Computed values

In₂AlAs₃ [No. 21]
functional: r2SCAN
electron band mass: 0.06 m0

Ge₅C [No. 189], +1% biaxial strain in the (0001) plane
functional: LDA
mean density of states in a window of roughly ±0.4 eV centred on E_F: 0.083 states/eV per atom

Sc2Ti2O7 [Fd-3m]
functional: PBEsol
VRH Poisson's ratio: 0.288
polycrystalline longitudinal sound velocity: 8.961 km/s
polycrystalline shear wave velocity: 4.886 km/s
Debye temperature from elastic constants: 738.7 K

B1 cadmium selenide
functional: PBE
bulk modulus B_0: 61 GPa
measured: bulk modulus 74 GPa (6-coordinate, high-pressure phase)

Sr₂ZrHfO₆ [No. 25]
functional: WC
electron band mass: 0.56 m0

CsKAgScCl₆ [No. 216]
functional: PBE
directional harmonic mean hole mass ⟨1/m_h*⟩⁻¹: 0.926 m0

Ca₂HfRuO₆ [No. 12], on the lattice of Sr2HfRuO6
functional: TPSS
mean density of states in a window of roughly ±0.2 eV centred on E_F: 0.317 states/eV per atom
spin polarisation near the Fermi level: -99.99 %
largest single-site spin moment (m_max): 1.423 μB

Mg₆WSeO₁₂ [No. 148]
functional: PBEsol
electron band mass: 0.73 m0

GaAl₄As₅ [No. 160], +2.4% uniaxial strain along [0001]
functional: PBE+D3(BJ)
computed direct band gap: 1.191 eV

Ba₂ZrTiO₆ [No. 123], -2.25% biaxial strain in the (001) plane
functional: optB88-vdW
computed direct band gap: 2.302 eV

Ga4Al3P7 [Cm], on the lattice of Ga4Al3As7
functional: LDA
computed band gap: 1.11 eV

SrHfCu2Sb4 [P4mm], at 4 GPa
functional: PBE
volume change: -5.832 %

rock-salt SnTe [Fm-3m]
functional: PBEsol
isotropic shear modulus μ (Hill approximation): 30.50 GPa
E_VRH: 75.30 GPa
C11: 137.0 GPa
C12: 2.35 GPa
C44: 16.80 GPa
VRH Poisson's ratio: 0.234
measured: shear modulus 20.8 GPa (isotropic average of measured elastic constants), Young's modulus 51.2 GPa (ultrasonic pulse echo), C11 112.5 GPa (298 K), C12 7.5 GPa (298 K), C44 11.72 GPa (298 K), Poisson's ratio 0.267 (isotropic average of measured elastic constants)

FeCo₂NiAl₈ [No. 123], at 4 GPa
functional: SCAN
average volume per atom: 14.2 Å^3/atom

Ti₂VCN₂ [No. 164]
functional: BLYP
remark: doubtful
enthalpy of formation: -1.20 eV/atom

NaLi₃S₂ [No. 227]
functional: LDA
enthalpy of formation: -1.27 eV/atom